ScGa3Al2N6 [Cm] (-0.75% uniaxial strain along [100]) was studied in GGA-PBE, where its unit-cell edge length a equals 11.72 Å, its b-axis lattice constant equals 3.239 Å, its c equals 7.700 Å, its density ρ equals 4.598 g cm⁻³, its mean NN distance equals 1.937 Å and its shortest Ga nearest-neighbour distance equals 1.950 Å.

Within LDA, Cd₃Ge₂MgO₆ [P4mm] (constrained to the Cd₃Sn₂MgO₆ lattice) (remark: doubtful) is found to have an electronic density of states near the Fermi level (within about 0.4 eV) of 0.111 states/eV per atom.

GeSb2Se4 [I-4m2] was studied in GGA-PBE (remark: without LO-TO splitting), where its ω_max(Γ) equals 129 cm-1.

In2Te3 [P61] was studied in GGA-PBEsol, where its mean atomic volume equals 35.3 Å³/atom. In experiments on In2Te3 (F-43m), the volume is 35.18 Å³/atom (diffraction).

Within SevenNet-0 (machine-learned potential), ScCu₂InO₄ [P2/m] is found to have a formation enthalpy of -1.79 eV/atom.

AlIn3N2As2 [Pm] (-2.25% uniaxial strain along [100]) was studied in SCAN, where its electronic density of states near the Fermi level (within about 0.2 eV) equals 0.106 states/eV per atom.

Within PBE+U, Cd2SnMgO4 [Pmm2] is found to have a directionally averaged hole effective mass (harmonic mean) of 2.693 mₑ.

Ga₄PAs₃ [Pmm2] was studied in r²SCAN, where its calculated direct band gap equals 0.923 eV. In the lab, Ga4PAs3 (alloy, F-43m) shows a band gap of 1.72 eV (film, photoluminescence).

Within PET-OMAD-S (machine-learned potential), Ga₂AlP₃ [P3m1] is found to have a mean atomic volume of 20.2 Å³/atom.

Within r²SCAN, Ti2CuAl [P4/mmm] is found to have a mean atomic volume of 15.1 Å³/atom.

CrTiHfN₃ [Imm2] (-1% (001) biaxial strain) was studied in GGA-PBEsol, where its unit-cell edge length a equals 3.008 Å, its b-axis lattice constant equals 4.274 Å, its c equals 9.078 Å, its density ρ equals 9.117 g cm⁻³, its mean NN distance equals 2.077 Å and its shortest Hf nearest-neighbour distance equals 2.137 Å.

Within GGA-PBE, RuPtPdNi [Pmmm] is found to have a mean atomic volume of 14.0 Å³/atom.

PbCdSSe [R3m] was studied in BLYP, where its formation enthalpy equals -0.66 eV/atom.

Ti₃SiO₈ [C2/m] (+0.8% (001) biaxial strain) was studied in PET-OMat-S (machine-learned potential), where its ΔE vs. the undeformed cell equals 1.348 meV per atom and its mean in-plane normal stress in the tension-positive convention equals 2.700 GPa.

Within LDA (VWN), NbWCo₆ [P-6m2] (-2.4% (0001) biaxial strain) is found to have a calculated band gap of 0.00 eV.

Within r²SCAN, In₂GaBi₃ [Imm2] (remark: doubtful) is found to have an electronic density of states near the Fermi level (within about 0.2 eV) of 0.056 states/eV per atom.

Within PBE+U, NaCoV₂O₆ [C2/m] is found to have a unit-cell edge length a of 4.939 Å, a b-axis lattice constant of 8.920 Å, a c of 6.061 Å and a β (conventional cell) of 108.0 °.

Within PW91, Ga4P2SbAs [Cm] (-1.2% biaxial strain in the (001) plane) (remark: doubtful: the gap is so narrow that the bands may be crossed or inverted) is found to have a calculated band gap of 0.12 eV.

CdCoO₂ [P4/mmm] was studied in LDA (remark: not the ground state), where its magnetic moment per atom equals 0.75 μB/atom.

LaDyAl2O6 [R32] was studied in GGA-PBEsol, where its mean atomic volume equals 10.5 Å³/atom.

SnGeSi₆ [R3m] (3 GPa) was studied in LDA (remark: without LO-TO splitting), where its ω_max(Γ) equals 499 cm-1.

SnSi₉C₂ [Cm] was studied in SCAN, where its calculated band gap equals 0.00 eV.

Within SevenNet-0 (machine-learned potential), In₃Sn₂ [Fmmm] (+0.8% (001) biaxial strain) (remark: doubtful: it relaxed to a cell whose proportions differ from the given one's by over 8%) is found to have a ΔE vs. the undeformed cell of 0.166 meV per atom and a mean in-plane normal stress in the tension-positive convention of 0.128 GPa.

Within GGA-PBE, Pt₄TiSi₃ [Pm] (-0.8% (010) biaxial strain) is found to have an electronic density of states near the Fermi level (within about 0.2 eV) of 0.364 states/eV per atom.

GaAlO₃ [R32] was studied in GW (G0W0 from PBE), where its calculated direct band gap equals 6.027 eV. Experimentally, GaAlO3 (alloy, R-3c) has a band gap of 6.45 eV (film, XPS energy-loss onset).

PdNiSi2 [Pmc21] (-0.8% uniaxial strain along [100]) was studied in GGA-PBEsol, where its unit-cell edge length a equals 3.349 Å, its b-axis lattice constant equals 5.863 Å, its c equals 5.358 Å, its density ρ equals 6.986 g cm⁻³, its mean NN distance equals 2.326 Å and its shortest Si nearest-neighbour distance equals 2.302 Å.

Within GGA-PBEsol, Sb₂SeTe₂ [C2/m] (+1% (001) biaxial strain) (remark: doubtful: the gap is so narrow that the bands may be crossed or inverted) is found to have a calculated direct band gap of 0.027 eV. When unstrained Sb2SeTe2 (alloy, R-3m) is measured, the band gap is 0.24 eV (300 K, infrared transmission).

Within GGA-PBE, Y2CoGa8 [P4/mmm] is found to have a formation enthalpy of -0.49 eV/atom.

Li13Sn5 [P-3m1] (+1.6% uniaxial strain along [1-100], other dimensions held) was studied in r²SCAN, where its electronic density of states near the Fermi level (within about 0.4 eV) equals 0.179 states/eV per atom, its ΔE vs. the undeformed cell equals 1.127 meV per atom and its uniaxial stress σ (positive in tension) equals 1.226 GPa.

Co₃Pd₂Ni₂ [R3m] (+0.8% (0001) biaxial strain) was studied in PET-OMat-S (machine-learned potential), where its mean atomic volume equals 12.4 Å³/atom.

Within GGA-PBE, AlTaO₄ [C2/m] (uniaxial [010] strain of -0.5%) is found to have a unit-cell edge length a of 12.29 Å, a b-axis lattice constant of 3.793 Å, a c of 6.521 Å, a density ρ of 6.239 g cm⁻³, a mean NN distance of 1.878 Å and a shortest Ta nearest-neighbour distance of 1.822 Å. When AlTaO4 (C2/m) is measured, a = 12.135, b = 3.776, c = 6.449 Å (database entry for the structure in Z. Anorg. Allg. Chem. 596, on the paper's own axes). When unstrained AlTaO4 (alumotantite, Pbcn) is measured, the density is 7.47 g/cm³.

Within MACE-MPA-0 (machine-learned potential), MgCuZn2O4 [Cm] is found to have a lowest q = 0 optical phonon frequency ν_opt (minus sign if imaginary) of 82.14 cm-1.